Computed values

In experiments on BaRu2As2 (I4/mmm), a = 4.152, c = 12.25 Å (ThCr2Si2-type tetragonal, 300 K, powder XRD). Calculations on ThCr2Si2-type BaRu2As2 (I4/mmm, No. 139) with DFT-PBE yield a lattice constant a of 4.201 Å, a lattice constant c of 12.36 Å, a density of 7.451 g/cm³, a mean distance to the nearest neighbour of 2.652 Å and a shortest distance between two atoms of 2.441 Å.